Simulation summary

Crystal & Space group & System & measured & Method & Remark & Result \\
\hline
MgNbAl4 & F-43m & - & - & DFT (PBEsol) & - & bulk modulus B0 105 GPa \\
hexagonal Fe3InSn2 & P6/mmm & - & - & HSE06 hybrid DFT & not the ground state & density of states within about 0.2 eV of the Fermi energy 0.362 states/eV per atom; spin polarization ratio near the Fermi energy -11.28 %; highest spin moment of any atom 2.970 μ_B \\
tetragonal BaSnN2 & P4/nmm & - & - & DFT (PBEsol) & - & volume 17.6 Å3/atom \\
MgNiAl2 & Cmcm & - & - & r2SCAN meta-GGA & - & bulk modulus B0 95 GPa \\
cubic Ag6SbAsO8 & P23 & - & - & HSE06 hybrid DFT & - & highest Gamma-point phonon wavenumber of the calculated cell 786.7 1/cm \\
rhombohedral MgFeF6 & R-3 & +0.8% biaxial strain parallel to (0001) & - & DFT (PBEsol) & - & highest spin moment of any atom 3.164 μ_B \\
β-lead(IV) oxide & P42/mnm & - & volume 13.88 Å³/atom (diffraction) & TM & - & volume 14.4 Å3/atom \\
trigonal CaCu2AgZn2 & P-3m1 & - & - & HSE06 hybrid DFT & without LO-TO splitting & highest-frequency Γ mode without LO–TO splitting 192 1/cm \\
tetragonal Cu2MnSbS4 & I-42m & - & - & r2SCAN meta-GGA & - & volume 20.8 Å3/atom \\
monoclinic SrH2PbO2BrCl & Cm & - & - & DFT (PBEsol) & - & ε(0) 13.9 \\
monoclinic Mg3BeO4 & Cm & - & - & PET-OMAD-S (machine-learned potential) & - & highest Gamma-point phonon wavenumber of the calculated cell 700.8 1/cm \\
chalcopyrite ZnSiP2 & I-42d & - & - & PET-OMat-S (machine-learned potential) & - & mean phonon thermal conductivity κph at a temperature of 300 K 25.34 W m-1 K-1; lattice thermal conductivity perpendicular to the c axis at 300 K 25.32 W m-1 K-1; c-axis component of the lattice thermal conductivity tensor at 300 K 25.38 W m-1 K-1; average lattice thermal conductivity of the isotopically pure crystal at 300 K 26.29 W m-1 K-1 \\
LaMg2Zn2 & C2/m & - & - & DFT (PBEsol) & - & density of states within about 0.2 eV of the Fermi energy 0.654 states/eV per atom; polarization-averaged intraband plasma energy 4.048 eV; directionally averaged resistivity–mean free path product 16.52 10⁻¹⁶ Ω m² \\
tetragonal CsRbGeBr4 & I4mm & - & - & LDA (VWN) & - & reciprocal of the direction-averaged inverse hole effective mass 0.167 m0 \\
rhombohedral BaSiF6 (barium fluorosilicate) & R-3m & +1% [0001] uniaxial strain & - & PET-MAD-S 1.6 (machine-learned potential) & - & elastic strain energy 0.455 meV/atom; uniaxial stress (tension positive) 1.139 GPa \\
tetragonal Ca2PtAu & P4/mmm & - & - & HISS & - & lowest Γ-point phonon frequency excluding acoustic modes (imaginary reported as negative) 55.12 1/cm \\
Sc6InN7 & I4/mmm & - & - & PET-OMAD-S (machine-learned potential) & - & elastic stiffness c44 141.1 GPa; νH 0.206; vL (polycrystal) 8.749 km s⁻¹; speed of sound (shear waves, polycrystal) 5.324 km s⁻¹; ΘD (elastic) 779.0 K \\
MgAgF4 & I4/mcm & - & - & PET-MAD-S 1.6 (machine-learned potential) & - & formation energy from the elements -2.45 eV/atom \\
tetragonal GaAl2As2Sb & I-4m2 & - & - & DFT (PBEsol) & - & conduction-band effective mass 0.07 m0 \\
triclinic Hf2S4Br3Cl & P1 & - & - & r2SCAN+D3(BJ) & doubtful & conduction-band effective mass 2.50 m0 \\
monoclinic AuAsCO & P21/m & - & - & HSE06+D3(BJ) & - & bulk modulus B0 13 GPa \\
tetragonal CdGa2GeAs4 & I-42m & - & - & LAK & - & reciprocal of the direction-averaged inverse hole effective mass 0.150 m0 \\
cubic CaSiF6 (calcium fluorosilicate) & Fm-3m & - & - & r2SCAN meta-GGA & - & theoretical band-gap energy 8.33 eV \\
tetragonal RbK2TaSe4 & I-42m & - & - & HSE06 hybrid DFT & - & theoretical band-gap energy 3.02 eV \\